Computed values

r²SCAN run on ordered Cd0.25Zn0.75O (space group Pm), (001) in-plane biaxial strain of -1.5% finished: calculated smallest direct gap = 0.714 eV [lab value: Cd0.25Zn0.75O (alloy, P63mc): band gap = 2.46 eV (film, near-band-edge luminescence)]